Simulation summary

1. In2GaAlN4 in Pm, neutral Ga interstitial, 32-atom cell: MS2 calculated widest gap near the Fermi level 0.856 eV, calculated gap between filled and empty levels 0.000 eV
2. Pd-Li compound Pd3Li in Pm-3m, substitutional As impurity at the Li site, 1 out of 8: PBE lattice constant a 3.895 Å, mean distance from the doped site to its 12 nearest neighbours 2.763 Å, change in volume per atom 0.739 %
3. W2SeTe3 in Pm, sheet, 3 layers: optB88-vdW cleavage energy 0.46 J/m²
4. zinc-blende GaP in F-43m, (110) surface, 5.8 Å film: PBEsol ionization potential 5.40 eV [expt.: ionisation energy 5.95 eV ((110) face)]
5. PbGeC2 in P-4m2, neutral H interstitial, 32-atom cell: r2SCAN net spin moment of the cell 0.926 μB, largest spin moment on one atom 0.232 μB
6. titanium vanadium silicide TiVSi4 in P2/c, neutral vanadium vacancy, 24-atom simulation cell, with respect to the elemental phases: WC (remark: doubtful: it includes the strain energy of another functional's geometry) formation energy 3.26 eV
7. SbFeO3 in R3m, neutral Fe vacancy, 30-atom simulation cell, with respect to the elemental phases: PBEsol formation energy 3.54 eV
8. TaNbC in P3m1, (11-20) surface, 4.7 Å film: PET-OMAD-S (machine-learned potential) surface energy 3.26 J/m²
9. WMoS3Te in P3m1, Nb substituting for W, under -1.5% of biaxial strain in the (0001) plane (on the ordered crystal's own axes), 1 in 4: PBE calculated widest gap near the Fermi level 0.367 eV, calculated gap between filled and empty levels 0.000 eV
10. titanium tantalum silicide Ti3Ta2Si3 in Ama2, substitutional Al impurity at the Si site (site 3 of 3), 1 out of 12: rev-vdW-DF2 (remark: doubtful: it includes the strain energy of another functional's geometry) substitution energy 1.07 eV
11. ordered Ta0.5Nb0.5Ga3 (010) surface in C2/m, slab thickness = 9.6 Å: PBE work function 4.32 eV
12. C15 ZrMo2, substitutional Ti impurity at the Zr site, 1 out of 8: SCAN density of states within about 0.4 eV of the Fermi level 0.602 states/eV per atom